Rb2LiYF6 in Fm-3m by DFT-HSE06 -> volume per atom 15.9 Å³ per atom
Li2SO4 (lithium sulphate) in I-42m by r2SCANh -> volume per atom 10.5 Å³ per atom [measured: Li2SO4 (P21/c): volume 11.70 Å³/atom (diffraction)]
K2MgCl4 in I4/mmm by DFT-r2SCAN -> volume per atom 27.2 Å³ per atom
Li4B3N3Se2 in R32 by DFT-r2SCAN -> volume per atom 13.8 Å³ per atom